Within SevenNet-l3i5 (machine-learned potential), Ga2InN2As (P3m1) (at 6 gigapascals) is found to have a cell volume per atom of 14.7 Å^3/atom. Nb (Im-3m) was studied in DFT-PBEsol, where its cell volume per atom equals 17.4 Å^3/atom. Experimentally, it has a volume of 18.07 Å³/atom (diffraction). RuAs4 (P21/c) was studied in DFT-PBE, where its cell volume per atom equals 19.3 Å^3/atom. NiSi2 (Fm-3m) (+3% biaxial strain in the (110) plane) was studied in DFT-PBEsol, where its cell volume per atom equals 13.5 Å^3/atom. Experimentally, unstrained NiSi2 (Fm-3m) has a volume of 13.17 Å³/atom (diffraction). Within LAK, La2CH2 (I-4m2) is found to have a cell volume per atom of 27.0 Å^3/atom. K2SrH2Br2 (P4/mmm) (at 4 gigapascals) was studied in PBEsol+D3, where its cell volume per atom equals 25.2 Å^3/atom. GaAs (biaxially strained by +1.5% in the (110) plane) was studied in PBEsol+D3(BJ), where its cell volume per atom equals 22.5 Å^3/atom. Measurements on unstrained GaAs (F-43m) find a volume of 22.59 Å³/atom (diffraction). ordered Mg0.25Cd0.75Te (Cm) (46% unlike-species pairs, Cm ordering) was studied in PET-OMat-S (machine-learned potential), where its cell volume per atom equals 35.9 Å^3/atom.